DFT results

When geikielite (TiMgO3) is calculated with DFT-r2SCAN, the formation energy from the elements is -3.24 eV/atom. Experiment gives TiMgO3 (R-3) a formation enthalpy of -1572 kJ/mol (powder, 298 K, quoted from thermochemical tables).

We ran DFT-r2SCAN on Hf3P (space group P4_2/n) and found that its formation energy from the elements is -0.86 eV/atom.

When SnIn2ZnP4 (space group I-4) is calculated with DFT-r2SCAN, the formation energy from the elements is -0.32 eV/atom.

We ran DFT-r2SCAN on Ca2Pd4As3 (space group P-62m) and found that its formation energy from the elements is -0.85 eV/atom.

When Zn7Sb2O12 (space group C2/c) is calculated with DFT-r2SCAN, the formation energy from the elements is -1.61 eV/atom.

We ran DFT-HSE06 on Bi6O8Te (space group R-3) and found that its formation energy from the elements is -0.99 eV/atom.

We ran r2SCAN+rVV10 on TiNbB4 (space group P6/mmm) and found that its formation energy from the elements is -0.97 eV/atom.

When La4As3S (space group R-3m) is calculated with r2SCAN+rVV10, the formation energy from the elements is -2.01 eV/atom.

When Mo3BaTe3 (space group P6_3/m) is calculated with DFT-r2SCAN, the formation energy from the elements is -0.73 eV/atom.

When CaB2C6 (space group Amm2) is calculated with r2SCAN+rVV10, the formation energy from the elements is -0.20 eV/atom.

We ran r2SCAN+rVV10 on InHg (space group R-3m) and found that its formation energy from the elements is -0.03 eV/atom.

When AlGa3Ni9Mn3 (space group P4/mmm) is calculated with DFT-r2SCAN, the formation energy from the elements is -0.38 eV/atom.

When Hf2Co3Ni4 (space group C2/m) is calculated with DFT-r2SCAN, the formation energy from the elements is -0.36 eV/atom.

When MgBa2N2 (space group I4/mmm) is calculated with DFT-r2SCAN, the formation energy from the elements is -0.52 eV/atom.

We ran DFT-r2SCAN on Sn5Sr3 (space group Cmcm) and found that its formation energy from the elements is -0.63 eV/atom.

We ran DFT-r2SCAN on Ba5P2O2 (space group Ima2) and found that its formation energy from the elements is -1.92 eV/atom.

When T′-CuLa2O4 is calculated with DFT-r2SCAN, the formation energy from the elements is -2.87 eV/atom.

We ran DFT-r2SCAN on Li2Cu4S3 (space group C2/m) and found that its formation energy from the elements is -0.62 eV/atom.

We ran DFT-r2SCAN on Al2PtCa (space group Cmcm) and found that its formation energy from the elements is -0.93 eV/atom.

We ran DFT-r2SCAN on Pt2Ho2O7 pyrochlore and found that its formation energy from the elements is -2.27 eV/atom.

When BaAlBO3F2 (space group P-62c) is calculated with DFT-r2SCAN, the formation energy from the elements is -3.45 eV/atom.

We ran r2SCAN+rVV10 on CdWN2 (space group P63mc) and found that its formation energy from the elements is -0.27 eV/atom.

When BiSc2Se (space group P-6m2) is calculated with r2SCAN+rVV10, the formation energy from the elements is -1.30 eV/atom.

When Sn2MnI6 (space group C2/m) is calculated with r2SCAN+U+rVV10, the formation energy from the elements is -0.62 eV/atom.